Computed values

Calculations on the (100) facet of Al₈Nb₃ [C2/m] (9.2 Å thick film) with vdW-DF2 (remark: doubtful: it includes the strain energy of another functional's geometry) yield a surface energy per unit area of 1.62 J m-2. Calculations on AuAg₃Pd₂₀ [I4/mmm] with EAM (force field) yield a polycrystalline transverse sound velocity of 1.922 km s⁻¹ and an elastic Debye temperature θ_D of 261.7 K. Calculations on In3Ga2AlGeSb5 [C2] (close pair) with optB86b-vdW (remark: doubtful: it includes the strain energy of another functional's geometry) yield a pair interaction energy E_int (negative values indicate attraction) of 0.068 eV. Calculations on a neutral N interstitial in Hf9Re4O3 [P63/mmc] (32-atom cell) with r²SCAN yield a largest displacement of a host atom of 2.471 Å. With GGA-PBEsol, we obtain for Ga-site Ge (Ge_Ga) in GaPt₃Ba₂ [Pmm2] (on 1 of 4 sublattice sites) an energy of substitution of -0.09 eV. Calculations on GaInPAs [Pmm2] with HISS yield a calculated lowest direct band-gap energy E_dir of 1.490 eV. With mBEEF, we obtain for Ti-site Mo (Mo_Ti) in delta′-dititanium nitride (on 1 of 20 sublattice sites) a density of electronic states g(E) within roughly 0.4 eV on either side of the Fermi level of 0.494 states/eV per atom. Calculations on the (10-10) surface of Zr3IrRh2Zn3 [P-62m] (18.8 Å film) with HSE (remark: doubtful: it includes the strain energy of another functional's geometry) yield a surface energy per unit area of 1.83 J m-2. With TASK, we obtain for Ga₆PAs₅ [P31m] a calculated maximum gap around the Fermi energy of 1.678 eV and a calculated occupied-unoccupied gap of 1.678 eV. Calculations on Al₁₀Co₂NbTi [I4/mmm] with GGA-PBEsol yield a density of electronic states g(E) within roughly 0.4 eV on either side of the Fermi level of 0.469 states/eV per atom and a mixing energy relative to NbCoAl₅ and TiCoAl₅ in the P4/mmm structure of -2.368 meV per atom. With r²SCAN-L, we obtain for IrGe [Pnma] (remark: doubtful: it includes the strain energy of another functional's geometry) a ΔH_f of -0.30 eV atom⁻¹. In experiments on it, the formation enthalpy is -66.2 kJ/mol (by direct synthesis calorimetry). Calculations on the (11-20) facet of MnNaRb₂H₆ [P-3m1] (5.9 Å thick film) with TASK yield a maximum local spin moment of 3.759 Bohr magnetons. With r²SCAN, we obtain for the (010) facet of Ga₂Ni₄Y₂Sr [C2/m] (8.1 Å thick film) a work function of 3.36 eV. With r²SCAN, we obtain for neutral Li in an interstitial position (Liᵢ) in YbCrO₃ (ytterbium orthochromite) [Pnma] (40-atom supercell) (remark: 4f levels left out; 4f moments left out) a net spin magnetisation per cell of 25 Bohr magnetons and a maximum local spin moment of 2.950 Bohr magnetons. With r²SCAN+rVV10+SOC, we obtain for Si-site Sb (Sb_Si) (site 3 of 3) in Ni₃Co₂Si₁₀ [I4/mmm] (5% Sb doping) a density of electronic states g(E) within roughly 0.4 eV on either side of the Fermi level of 0.170 states/eV per atom. With HSE, we obtain for Ta-site Mo (Mo_Ta) in B-tantalum(V) oxide [C2/c] (12.5% Mo doping) a calculated occupied-unoccupied gap of 2.094 eV, a net spin magnetisation per cell of 1 Bohr magnetons and a maximum local spin moment of 0.836 Bohr magnetons.